Calculated properties

the LaSnO(100) surface in P4/nmm (6.1 Å thick layer) was studied in GGA-PBEsol, where its vacuum work function equals 2.67 eV.
Within r2SCAN meta-GGA, the MgSc$_4$Al$_5$(101) surface in P4/mmm (9.3 Å thick layer) is found to have a vacuum work function of 3.65 eV.
the CoCu$_4$(10-11) surface in R-3m (8.6 Å thick layer) was studied in r2SCAN meta-GGA, where its vacuum work function equals 4.47 eV.
Within TM, the (110) surface of NiB in I41/amd (5.2 Å film) is found to have a vacuum work function of 5.34 eV.
A (001) film of Fe2Ir5Ni2 (about 11 Å thick (on the ordered crystal's own axes), with Ru for the outermost Fe) was studied in HSE06 hybrid DFT (remark: doubtful), where its vacuum work function equals 5.18 eV.
Within r2SCAN meta-GGA, the SrAu$_4$ZnIn(100) surface in I-4m2 (10.6 Å thick layer) is found to have a vacuum work function of 4.53 eV.
The (010) surface of AuAl in Pnma (8.8 Å film) was studied in r2SCAN+SOC, where its vacuum work function equals 4.33 eV.
Measurements on MoTe2 (1T' (monoclinic), P21/m) find a work function of 4.5 eV (film, UPS). A 2D slab of 1T'-MoTe$_2$ (2-layer slab) was studied in DFT-LDA, where its vacuum work function equals 4.78 eV.